First-principles data

Formula; Space group; Case; Functional; Remark; Result; experiment
ScHf2Co4Si4; C2/m; -; HSE; -; average DOS within approximately ±0.4 eV of the Fermi level 0.405 states/eV per atom; -
Sc3Rh2Al; P4/mmm; neutral Rh-on-Sc antisite (next to 4 Al, 4 Rh and 6 Sc), 24-atom cell; TASK; -; average DOS within approximately ±0.4 eV of the Fermi level 0.466 states/eV per atom; -
WSn3S5Se3; Cm; neutral W-on-Se antisite (W_Se) (site 2 of 3), 24-atom simulation cell; HSE; -; average DOS within approximately ±0.4 eV of the Fermi level 0.348 states/eV per atom; -
Mg3TiCo4; P4/mmm; -; MVS; -; average DOS within approximately ±0.4 eV of the Fermi level 1.236 states/eV per atom; -
Pd5CuSn2; Pbam; -; GGA-PBEsol; -; average DOS within approximately ±0.4 eV of the Fermi level 0.357 states/eV per atom; -
Ca2RhPdN; P4/mmm; -; optPBE-vdW; -; average DOS within approximately ±0.4 eV of the Fermi level 0.441 states/eV per atom; -
Hf3Co2Ni4Si6; C2/m; -; r2SCAN+rVV10; -; "average DOS within approximately ±0.4 eV of the Fermi level 0.395 states/eV per atom; spin polarization ratio near the Fermi energy -6.79 %; largest local magnetic moment (spin contribution) 1.015 Bohr magnetons"; -
fct CoPt; -; -; GGA-PBEsol; -; "average DOS within approximately ±0.4 eV of the Fermi level 1.168 states/eV per atom; spin polarization ratio near the Fermi energy -54.13 %; largest local magnetic moment (spin contribution) 1.883 Bohr magnetons"; ordered moment = 1.7 μB (for Co, on a powder)
La2Co2Si; R-3m; neutral La interstitial, 35-atom cell; HSE; -; average DOS within approximately ±0.4 eV of the Fermi level 0.695 states/eV per atom; -
Co2Ni2InSb; P-6m2; -; TM; not the ground state; "average DOS within approximately ±0.4 eV of the Fermi level 0.718 states/eV per atom; spin polarization ratio near the Fermi energy -39.64 %; largest local magnetic moment (spin contribution) 1.306 Bohr magnetons"; -
Cr3C2; Cmcm; -; DFT-LDA; -; average DOS within approximately ±0.4 eV of the Fermi level 0.785 states/eV per atom; -
ZrPt6Sn; P4/mmm; substitutional W impurity at the Zr site (W_Zr), 1 of 4 replaced; vdW-DF3-opt1; -; average DOS within approximately ±0.4 eV of the Fermi level 0.461 states/eV per atom; -
Ti2W2AlC3; P-6m2; N substituting for C (next to 6 Ti), 5.56% N; r2SCAN+SOC; -; average DOS within approximately ±0.4 eV of the Fermi level 0.495 states/eV per atom; -
SrZn2; P63/mmc; Mg substituting for Zn (6-fold site), 1 in 24; HSE; -; average DOS within approximately ±0.4 eV of the Fermi level 0.465 states/eV per atom; -
SrAg2Zn; R3m; neutral Zn vacancy (V_Zn), 32-atom simulation cell; DFT-LDA; -; average DOS within approximately ±0.4 eV of the Fermi level 0.435 states/eV per atom; -
HfCo8; I4/mmm; substitutional Ni impurity at the Co site (Ni_Co) (next to 10 Co and 2 Hf), 1 of 24 replaced; GGA-PBEsol; -; "average DOS within approximately ±0.4 eV of the Fermi level 1.093 states/eV per atom; spin polarization ratio near the Fermi energy -57.66 %; net spin magnetization integrated over the cell 31.73 Bohr magnetons; largest local magnetic moment (spin contribution) 1.493 Bohr magnetons"; -